Calculations on the (010) surface of Ca2MnO4 (Pbam) (9.2 Å film) with HSE06 yield a largest local spin magnetic moment μ_spin of 2.809 Bohr magnetons.
Calculations on BaCuCoF6 (C2, #5) with HSE06 yield a largest local spin magnetic moment μ_spin of 2.766 Bohr magnetons.
With r2SCAN+D3(BJ)-ATM, we obtain for the neutral point defect O_i in CuF3 (P6322, #182) (periodic cell with 24 atoms) a largest local spin magnetic moment μ_spin of 1.130 Bohr magnetons.
With vdW-DF, we obtain for NaTl2CrCl6 (P-3m1, #164) a largest local spin magnetic moment μ_spin of 2.941 Bohr magnetons.
Calculations on wolframite-type NiMoO4 with r²SCAN yield a largest local spin magnetic moment μ_spin of 1.608 Bohr magnetons. As measured, NiMoO4 (C2/m) has an ordered moment of 1.62 μB (for Ni, 1.5 K, neutron powder diffraction).
With HSE06, we obtain for the (1 0 0) face of Np2Rh2In (P4/mbm, #127) (3.7 Å slab) (remark: doubtful: differences from other cells or methods may come from unequal k-meshes, smearings or other settings) a largest local spin magnetic moment μ_spin of 3.616 Bohr magnetons.
With r2SCAN+rVV10, we obtain for the (1 0 0) face of Ba2MnB2O6 (C2/m, #12) (12.5 Å slab) (remark: not the ground state) a largest local spin magnetic moment μ_spin of 4.419 Bohr magnetons.
With HISS, we obtain for a 2D slab of MnC2O6 (R-3, #148) (2-layer stack) a largest local spin magnetic moment μ_spin of 2.843 Bohr magnetons.
With r²SCAN, we obtain for a (100) film of EuTiO3Cl (about 9 Å thick) a largest local spin magnetic moment μ_spin of 6.045 Bohr magnetons.
Calculations on a vanadium dopant on a titanium site in Ti2OF5 (Imm2, #44) (1 in every 8 substituted) with PBEsol (remark: doubtful: two programs disagree under PBEsol) yield a largest local spin magnetic moment μ_spin of 1.573 Bohr magnetons.
Calculations on the neutral point defect N_i in Sr3Cr2O8 (R-3m, #166) (periodic cell with 26 atoms) with r²SCAN (remark: doubtful: differences from other cells or methods may come from unequal k-meshes, smearings or other settings) yield a largest local spin magnetic moment μ_spin of 1.312 Bohr magnetons.
With RS-DDH, we obtain for the neutral point defect V_P (site 1 of 4) in In2GaP2As (Cm, #8) (periodic cell with 36 atoms) a largest local spin magnetic moment μ_spin of 0.148 Bohr magnetons.
Calculations on a 2D slab of CoFCl with WC yield a largest local spin magnetic moment μ_spin of 2.491 Bohr magnetons.
With LDA+U, we obtain for NiTa2O6 (P42/mnm) a largest local spin magnetic moment μ_spin of 1.700 Bohr magnetons. Experimentally, NiTa2O6 (P42/mnm) has an ordered moment of 1.93 μB (tri-rutile, for Ni, 2 K, neutron powder diffraction).
With HSE06, we obtain for the neutral point defect N_i in MnFe8Pt2Pd (Pm, #6) (periodic cell with 24 atoms) (remark: not the ground state; doubtful: the result may have an error that comes from the set-up or the analysis) a largest local spin magnetic moment μ_spin of 3.377 Bohr magnetons.
Calculations on Na3CrCl6 (P-31c) with r2SCAN+rVV10 yield a largest local spin magnetic moment μ_spin of 2.832 Bohr magnetons.
With HSE12, we obtain for SmTlS2 (R-3m, #166) a largest local spin magnetic moment μ_spin of 5.325 Bohr magnetons.
Calculations on NpO2 (Fm-3m) with HISS yield a largest local spin magnetic moment μ_spin of 2.675 Bohr magnetons.
With HSE06, we obtain for the (11-20) face of RbCrSe2 (R-3m, #166) (7.6 Å slab) a largest local spin magnetic moment μ_spin of 3.306 Bohr magnetons.
With PBEsol+SOC, we obtain for a 2D slab of LiCrBr4 (P2/m, #10) (2-layer stack) a largest local spin magnetic moment μ_spin of 2.929 Bohr magnetons and a maximum absolute local orbital moment of 0.030 Bohr magnetons.
Calculations on Cs2FeNiC6N6 (Fm-3m) with PBEsol yield a largest local spin magnetic moment μ_spin of 1.596 Bohr magnetons.
Calculations on GdCu2O4 (I41/a, #88) with HISS yield a largest local spin magnetic moment μ_spin of 6.957 Bohr magnetons.
With r²SCAN, we obtain for CsCaMnCl6 (C2, #5) a largest local spin magnetic moment μ_spin of 3.761 Bohr magnetons.
With HSE03, we obtain for the point defect Au_Co in HfFeCo4 (F-43m, #216) (1 in every 16 substituted) a largest local spin magnetic moment μ_spin of 3.295 Bohr magnetons.